Compound, Space group, System, Functional, Remark, Calculated energy band gap [eV], measured
cristobalite-type aluminum phosphate, "I-4, tetragonal", -, N12-SX, -, 7.71, AlPO4 (phase not stated): optical gap = 8.1 eV
Al2B2P3Sb, R3m, -, HSE06 hybrid DFT, -, 1.21, -
W2Nb, Cmcm, +1.2% biaxial strain in the (100) plane, DFT (PBEsol), -, 0.00, -
Pt2TaMg, "P4/mmm, tetragonal", -, HSE06 hybrid DFT, -, 0.00, -
CaRbCsClI3, "Imm2, orthorhombic", -, DFT (PBEsol), -, 3.97, -
wurtzite beryllium oxide, "P63mc, hexagonal", -0.75% uniaxial deformation along [0001], LDA (VWN), -, 7.61, unstrained BeO (P63mc): band gap = 10.6 eV
MgCd2HgS4, Pm, "+2.4% uniaxial strain along [001], other dimensions held", r2SCAN meta-GGA, -, 1.43, -
Rb2Mg2PBi, P4mm, -, B3PW91, -, 1.66, -
GaAg2BSe4, "I-4, tetragonal", -, HSE06 hybrid DFT, -, 1.99, -
PbSi4C, "Imm2, orthorhombic", -, mBEEF, -, 0.00, -
AlInMg2Sr, "I4mm, tetragonal", -, optB88-vdW, -, 0.00, -
Sn3Ca2, "Immm, orthorhombic", -, HSE06 hybrid DFT, -, 0.00, -
BiCsS2, "R3m, rhombohedral", at the lattice parameters of TlBiS2, SCAN, -, 1.30, unstrained BiCsS2 (γ): band gap = 1.1 eV
Hf3C2, "R3m, rhombohedral", -, HSE06 hybrid DFT, -, 0.00, -
SnCuLaS3, "P21/m, monoclinic", "(001) biaxial strain, ε_∥ = +2%, ε_⊥ = 0", HSE06 hybrid DFT, -, 2.01, -
AlInCu2S3Se, "P1, triclinic", -, PBEsol0+SOC, -, 2.62, -
Zn3S2Te, "Imm2, orthorhombic", -, evGW@r2SCAN, -, 2.83, -
Al2FeMn, "Fm-3m, cubic", -, WC, -, 0.00, -
InGa3Te2Se2, R3m, "+1% biaxial strain in the (0001) plane, other dimensions held", DD-r2SCANH+SOC, -, 0.92, -
digallium pentatelluride (Ga2Te5), "Cmc21, orthorhombic", -, revPBE0, -, 1.91, "Ga2Te5 (I4/m): smallest direct gap = 1.36 eV (film, optical absorption corrected for scattering)"
LaCo, R-3m, -, DFT (PBEsol), -, 0.00, -
monoclinic zirconium molybdate, "C2/c, monoclinic", -, vdW-DF-cx+U, -, 3.20, -
PtNiBa4, "P2/m, monoclinic", -, HISS, -, 0.00, -
MgCaS2O8, "P-3m1, trigonal", -, r2SCAN+D3(BJ), -, 6.56, -
Zn2MgS3, "Cmc21, orthorhombic", -, HISS+SOC, -, 4.25, -
Sn2Si2CGe3, "Amm2, orthorhombic", -, MS-PBEl, -, 0.00, -
LaAcCs2SeS3, "Pm, monoclinic", -, HSE06 hybrid DFT, -, 3.28, -
CoZrGe2, "P4/nmm, tetragonal", -, vdW-DF3-opt1, -, 0.00, -
SnCSi, P3m1, -, HSE06 hybrid DFT, -, 0.00, -
CoMn, "Cmmm, orthorhombic", -, PBEsol+DMFT, not the ground state, 0.00, -
LaCaNaBr6, "P3, trigonal", -0.75% equibiaxial strain in (11-20), HSE06 hybrid DFT, -, 4.99, -
GaIn2Se3, "C2/m, monoclinic", -, HSE06+D3(BJ), -, 1.52, -